Simulation summary

formula & symmetry & system & functional & remark & formation energy from the elements [eV/atom] & experiment \\
\hline
w-BN & P63mc & - & PBE & - & -1.19 & formation enthalpy -263.2 kJ/mol, or -1.364 eV/atom (powder, 298.15 K, fluorine bomb calorimetry) \\
trigonal Ge2SbAlTe5 & P3m1 & - & rSCAN & doubtful: it includes the strain energy of another functional's geometry & -0.14 & - \\
HfTiTe4 & Cmmm & - & LDA & doubtful: it includes the strain energy of another functional's geometry & -0.60 & - \\
trigonal CoGe2 & P-3m1 & - & PBE & - & 0.04 & - \\
monoclinic Ta4NbTiC4 & C2/m & - & PET-OMat-S (machine-learned potential) & - & -0.70 & - \\
rhombohedral GaBSb2 & R3m & - & SevenNet-0 (machine-learned potential) & - & 0.26 & - \\
trigonal ordered ZnS0.625Se0.375 & P3m1 & - & MACE-MPA-0 (machine-learned potential) & - & -0.77 & - \\
Ca3BPO3 & P63/mmc & - & optB86b-vdW & doubtful: it includes the strain energy of another functional's geometry & -2.56 & - \\
trigonal ZnBeSeTe & P3m1 & - & r²SCAN & - & -0.67 & - \\
Ba3Zr2S7 & I4/mmm & - & r²SCAN & - & -2.21 & - \\
rhombohedral MgSnO3 & R3m & - & vdW-DF-cx & doubtful: it includes the strain energy of another functional's geometry & -1.72 & - \\
trigonal MgZn4CoO6 & P3m1 & - & RPBE & not the ground state; doubtful: it includes the strain energy of another functional's geometry & -1.47 & - \\
orthorhombic ordered In0.25Al0.75P0.5As0.5 & I212121 & - & PBEsol & - & -0.42 & - \\
tetragonal NiIn4 & I4/mmm & - & r²SCAN+rVV10 & doubtful: it includes the strain energy of another functional's geometry & -0.01 & - \\
trigonal CdZn2Se3 & P3m1 & ordered P3m1 structure with 33% unlike-atom pairs & PBEsol & doubtful: it includes the strain energy of another functional's geometry & -0.55 & - \\
tetragonal Ba3Zr3Sn2C2 & P-4m2 & - & PET-MAD-S 1.6 (machine-learned potential) & - & -0.11 & - \\